* orthorhombic ordered PbZr0.5Hf0.5O3 (Pmm2), lattice parameters set to Pb2ZrTiO6 values: HSE06 computed smallest direct gap 3.778 eV
* trigonal Ti2MoN3 (P-3m1), pressurized to 10 GPa: PBEsol density of states within about 0.2 eV of the Fermi level 0.482 states/eV per atom
* monoclinic Ge3S2Se (P2/m): PET-OMat-S (machine-learned potential) lowest optical phonon at the zone centre (negative if imaginary) -134.4 cm⁻¹
* orthorhombic ZrTaTi2Si4 (Pmm2), pressurized to 9 GPa: PBEsol longest distance from Ta to its first shell of neighbours 2.921 Å, change in volume -6.277 %
* ZnNi2O4 (I41/a): LDA volume 9.4 Å³ per atom
* orthorhombic Cd7SSe6 (Imm2): PBEsol density 5.531 g/cm³, mean distance to the nearest neighbour 2.605 Å, lattice constant a 4.285 Å, lattice constant b 29.98 Å, lattice constant c 6.043 Å, mean distance from the Cd site to its 4 nearest neighbours 2.622 Å
* cubic InWO3 (Pm-3m), R-3c starting geometry: PBEsol computed band gap 0.00 eV
* triclinic YTaBr2Cl6 (P1), +0.5% axial strain in the [001] direction: PBE+D3(BJ) (remark: doubtful) hole mass (harmonic mean over directions) 2.419 m_e
* monoclinic Au10CdSn (C2), -1.5% isotropic strain within the (001) plane: SevenNet-l3i5 (machine-learned potential) energy relative to the unstrained cell 1.413 meV/atom, mean in-plane stress, positive in tension -0.750 GPa
* orthorhombic ordered LiCl0.75Br0.25 (Cmmm): PET-OMAD-S (machine-learned potential) (remark: without LO-TO splitting) highest zone-center phonon frequency 410 cm⁻¹
* rhombohedral InScO3 (R3c): LDA elastic constant C33 240.8 GPa, elastic constant C44 75.32 GPa, Poisson's ratio (Hill average) 0.327, longitudinal speed of sound in a polycrystal 7.039 km/s, transverse speed of sound in a polycrystal 3.571 km/s, elastic Debye temperature 522.1 K
* alpha-NiS (P63/mmc), shear strain of +2.4% between the [11-20] and [1-100] directions: CHGNet 0.3.0 (machine-learned potential) (remark: without LO-TO splitting) highest zone-center phonon frequency 160 cm⁻¹ [measured: unstrained NiS (R3m): highest zone-centre phonon 370 cm⁻¹ (Raman)]
* α-SnO (P4/nmm): optB86b-vdW volume 17.5 Å³ per atom [measured: volume 18.13 Å³/atom (296 K, diffraction)]
* one-dimensional long-period superstructure PdCu3 (P4/mmm), pressurized to 3 GPa: vdW-DF-C09 density of states within about 0.4 eV of the Fermi level 0.282 states/eV per atom
* h-BN, shear strain of +1.8% between the [1-100] and [11-20] directions: HSE06@PBE computed band gap 4.82 eV [measured: unstrained BN (hexagonal layered, P63/mmc): band gap 6.08 eV (two-photon excitation spectroscopy)]
* orthorhombic ordered Zr0.25Ti0.75N (Cmmm), -1.6% isotropic strain within the (001) plane: r2SCAN density of states within about 0.2 eV of the Fermi level 0.391 states/eV per atom, energy relative to the unstrained cell 9.878 meV/atom, mean in-plane stress, positive in tension -9.703 GPa
* CaInAs (P3m1): HSE06@PBE computed band gap 0.30 eV
* SrZrTe6, two-dimensional crystal, under an in-plane biaxial strain of -0.75%: PET-OMat-S (machine-learned potential) energy relative to the unstrained cell 1.518 meV/atom, mean in-plane stress, positive in tension -1.400 N/m
* natisite-type Li2TiSiO5, +1.5% isotropic strain within the (001) plane: r2SCAN volume 10.1 Å³ per atom
* tetragonal Na5Sr2As3 (I4/mmm): MACE-MPA-0 (machine-learned potential) bulk modulus 26 GPa
* monoclinic HMnO2 (P21/c), -1.5% axial strain in the [100] direction: PET-OMat-S (machine-learned potential) volume 8.9 Å³ per atom [measured: unstrained HMnO2 (Pnma): volume 8.72 Å³/atom (diffraction)]
* tetragonal SiGe5 (I-4m2), pressurized to 3 GPa: PBEsol volume 21.6 Å³ per atom
* willemite-II Si3N4: PBEsol lowest optical phonon at the zone centre (negative if imaginary) 273.0 cm⁻¹, mean electronic relative permittivity 4.732, long-wavelength refractive index (mean over directions) 2.175, birefringence (extraordinary less ordinary index) 0.000 [measured: Si3N4 (amorphous): electronic permittivity 4.2, refractive index 2 (at 1060 nm, 298 K)]
* tetragonal Co2PdPtCu4 (P4mm), pressurized to 15 GPa: PBE lattice constant a 2.628 Å, lattice constant c 13.66 Å, density 11.86 g/cm³, mean distance to the nearest neighbour 2.484 Å, shortest distance from Pd to its first shell of neighbours 2.556 Å, longest distance from Pd to its first shell of neighbours 2.628 Å
* graphite (C) (P63/mmc), +1% biaxial strain in the (0001) plane: HSE03 computed band gap 0.00 eV [measured: unstrained C (graphite, P63/mmc): band gap 0.0 eV (0 K)]
* sphalerite (ZnS): PBE+D3(BJ) computed smallest direct gap 2.117 eV [measured: band gap 3.54 eV (zincblende, 300 K, direct)]
* cubic Sr2TiSnO6 (Fm-3m), lattice parameters set to Ba2TiSnO6 values: vdW-DF-C09 (remark: doubtful) hole mass (harmonic mean over directions) 1.169 m_e
* trigonal SrZnSe2 (P3m1), pressurized to 0.5 GPa: PBE lattice constant a 4.398 Å, lattice constant c 7.567 Å, density 4.073 g/cm³, mean distance to the nearest neighbour 2.605 Å, mean distance from the Se site to its first shell of neighbours 2.681 Å
* WZrS4 (P-6m2): GFN1-xTB (tight binding) (remark: doubtful: it relaxed to a cell whose proportions differ from the given one's by over 8%) lowest optical phonon at the zone centre (negative if imaginary) 24.22 cm⁻¹
* tetragonal ordered MnVGe0.5Si0.5 (P4mm): PBEsol (remark: not the ground state) formation energy -0.27 eV per atom
* tetragonal GeScSbSe4 (I-4m2): rev-vdW-DF2 volume 25.6 Å³ per atom
* rhombohedral ordered Sc0.75Al0.25N (R-3m): PBEsol density 4.332 g/cm³, mean distance to the nearest neighbour 2.174 Å, lattice constant a 3.097 Å, lattice constant c 30.16 Å, mean distance from the Al site to its 6 nearest neighbours 2.112 Å